We ran DFT-LDA on monoclinic MnNb2O6 (space group No. 12) (remark: doubtful: it includes the strain energy of another functional's geometry) and found that its enthalpy of formation is -2.64 eV atom⁻¹.
When trigonal Ba3SSe2 (space group No. 164) is calculated with DFT (PBEsol), the volume per atom is 33.9 Å3/atom.
We ran r2SCAN meta-GGA on Au3Cu (space group Pm-3m) (-4.5% uniaxial strain along [111], other dimensions held) and found that its frequency of the lowest Γ-point optical mode (negative values denote imaginary frequencies) is 83.91 cm⁻¹.
We ran r2SCANh on MgZnO2 (space group P3m1) (1 + 1 superlattice) and found that its computed E_gap is 3.19 eV. As measured, MgZnO2 (alloy, P63mc) has a band gap of 4.5 eV (film).
We ran DFT (PBEsol) on orthorhombic ordered In0.8Ga0.2P0.8Sb0.2 (space group No. 44) (under 3 GPa) and found that its frequency of the lowest Γ-point optical mode (negative values denote imaginary frequencies) is 26.79 cm⁻¹.
We ran HSE06+D3(BJ) on 1T-HfSe2 (space group P-3m1) (-1.5% uniaxial strain along [11-20]) and found that its computed min. direct gap is 2.072 eV. Experiment gives unstrained HfSe2 (1T, P-3m1) a smallest direct gap of 2.02 eV (reflectivity).
When tetragonal CaPd5Si (space group No. 123) is calculated with MN12-L, the average DOS within approximately ±0.2 eV of the Fermi level is 0.280 states/eV per atom.
We ran HISS on Bi3S3O2 (space group I4/mmm) (+1.5% uniaxial strain along [100]) and found that its computed min. direct gap is 0.977 eV.
When orthorhombic MgCd2SeTe2 (space group No. 44) is calculated with r2SCAN meta-GGA, the Γ-point frequency of the computational cell's topmost phonon branch is 265.6 cm⁻¹.
We ran SevenNet-l3i5 (machine-learned potential) on tetragonal Fe2Sb (space group No. 129) and found that its volume per atom is 15.5 Å3/atom.
We ran DFT-LDA on AlSiCN (space group P3m1) (-3% biaxial strain in the (11-20) plane) and found that its volume per atom is 9.7 Å3/atom.
When VNbGe4 (space group C2/m) is calculated with r2SCAN meta-GGA, the volume per atom is 15.4 Å3/atom.